Simulation summary

PBEsol gives Se substituting for N (next to 6 W) in Ta2W2CN3 [P3m1] (1 in 12) a lattice constant a of 2.946 Å, a lattice constant c of 11.55 Å, a mean distance from the doped site to its 6 nearest neighbours of 2.378 Å and a change in volume per atom of 3.977 %.
PBE+D3(BJ) gives titanium tin sulfide (TiSn2S6) [P-3m1] a lattice constant a of 3.578 Å and a lattice constant c of 17.16 Å.
When Ag (Fm-3m) is measured, a = 4.09 Å (fcc, 300 K, derived from recommended density) and the density is 10.5 g/cm³ (cubic close-packed). PBEsol gives Ag a lattice constant a of 4.053 Å, a density of 10.76 g/cm³, a mean distance to the nearest neighbour of 2.866 Å and a shortest distance between two atoms of 2.866 Å.
rVV10 predicts that Bi on the Se site in pyrite-type PdSe2 (substitution level 1/16) has a lattice constant a of 6.371 Å, a mean distance from the doped site to its 4 nearest neighbours of 2.763 Å and a change in volume per atom of 1.641 %.
PBE predicts that In substituting for Sn in Ba2TaSnO6 [P4/mmm] (1 in 4) has a lattice constant a of 4.192 Å, a lattice constant c of 8.567 Å, a mean distance from the doped site to its 6 nearest neighbours of 2.177 Å and a change in volume per atom of -0.503 %.
PBEsol gives Co substituting for Ni in TiNiSi [F-43m] (1 in 8) a lattice constant a of 5.519 Å, a mean distance from the doped site to its 8 nearest neighbours of 2.371 Å and a change in volume per atom of 0.135 %.
PBE gives InAl4Sb5 [Imm2] a lattice constant a of 4.463 Å, a lattice constant b of 22.30 Å, a lattice constant c of 6.304 Å, a density of 4.402 g/cm³, a mean distance to the nearest neighbour of 2.710 Å and a shortest distance between two atoms of 2.693 Å.
rev-vdW-DF2 gives Bi on the Se site (site 3 of 3) in Mo3Se3Te5Ti [P3m1] (substitution level 1/9) a lattice constant a of 3.509 Å, a lattice constant c of 27.09 Å, a mean distance from the doped site to its 3 nearest neighbours of 2.898 Å and a change in volume per atom of 1.340 %.
PBEsol predicts that C5Si4Sn [R3m] has a lattice constant a of 3.174 Å and a lattice constant c of 39.15 Å.
PBE gives STe3Zn4 [P-43m] a lattice constant a of 6.002 Å.
PBE predicts that Sn substituting for As in ilmenite-type LiAsO3 [R-3] (25% Sn) has a lattice constant a of 5.019 Å, a lattice constant c of 14.60 Å, a mean distance from the doped site to its 6 nearest neighbours of 2.065 Å and a change in volume per atom of 5.950 %.
Experimentally, PbS (Fm-3m) has a = 5.94 Å (295 K, synchrotron X-ray powder diffraction). PBE gives galena (PbS) [Fm-3m] a lattice constant a of 6.000 Å.